Simulation summary

[GGA-PBEsol] Sn3Np (Pm-3m), +1.5% biaxial strain in the (001) plane: magnetic moment = 0.00 μB/atom
[GGA-PBEsol] indium disilicate (In2Si2O7) (C2/m), +1.6% uniaxial strain along [001]: theoretical smallest direct gap = 2.837 eV
[SevenNet-l3i5 (machine-learned potential)] Sc2MnCuSi4 (Amm2): bulk modulus = 103 GPa
[r²SCAN] Al5Mo (R-3c): density = 4.215 g/cm³, mean distance to the nearest neighbour = 2.711 Å, lattice constant a = 4.904 Å, lattice constant c = 26.20 Å, shortest distance from Mo to another atom = 2.712 Å [measured: a = 4.951, c = 26.23 Å (diffraction); Al5Mo (phase not stated): density 3.981 g/cm³ (X-ray)]
[r²SCAN] Ga3InPSb3 (Amm2), +3% biaxial strain in the (100) plane, other dimensions held (remark: doubtful): extinction coefficient at 589 nm = 1.422
[MACE-MPA-0 (machine-learned potential)] V7Rh (I4/mmm), -1% biaxial strain in the (001) plane: volume = 13.3 Å³/atom
[HSE06+D3(BJ)] C4H6N4O4 (R-3), at 2 GPa: volume = 8.5 Å³/atom [measured: C4H6N4O4 (R-3) at ambient pressure: volume 9.41 Å³/atom (293 K, diffraction)]
[MACE-MPA-0 (machine-learned potential)] Cu2AgIr (P2/m): shear modulus (Hill average) = 51.35 GPa, Young's modulus (Hill average) = 139.3 GPa, Poisson's ratio (Hill average) = 0.356, longitudinal speed of sound in a polycrystal = 4.286 km/s, transverse speed of sound in a polycrystal = 2.027 km/s, elastic Debye temperature = 280.5 K
[GGA-PBEsol] BiTiPb2Se6 (R-3): volume = 27.7 Å³/atom
[MACE-MPA-0 (machine-learned potential)] RuTa (P4/mmm), +0.5% biaxial strain in the (100) plane: volume = 16.1 Å³/atom [measured: unstrained RuTa (P4/mmm): volume 15.79 Å³/atom (diffraction)]
[LAK] MgNa4Si2Se6 (C2), -3% uniaxial strain along [100]: theoretical smallest direct gap = 3.531 eV [measured: unstrained MgNa4Si2Se6 (monoclinic, C2): band gap 2.85 eV]
[PET-OMat-S+D3(BJ) (machine-learned potential)] Al3Ga3InSb7 (R3m): shear modulus (Hill average) = 26.32 GPa, Young's modulus (Hill average) = 67.12 GPa, elastic constant C11 = 89.36 GPa, elastic constant C12 = 32.54 GPa, elastic constant C13 = 26.59 GPa, elastic constant C33 = 98.08 GPa
[LDA] Pd2Pt2GeSi3 (Pm): volume = 14.9 Å³/atom
[r2SCANh] Bi4MgO8 (P-1): theoretical band gap = 1.87 eV
[GGA-PBEsol] Bi2SO5 (P1): volume = 14.0 Å³/atom
[r²SCAN] LuY3La2O9 (P3m1), -2.4% uniaxial strain along [0001]: energy relative to the unstrained cell = 3.224 meV/atom, uniaxial stress, positive in tension = -2.709 GPa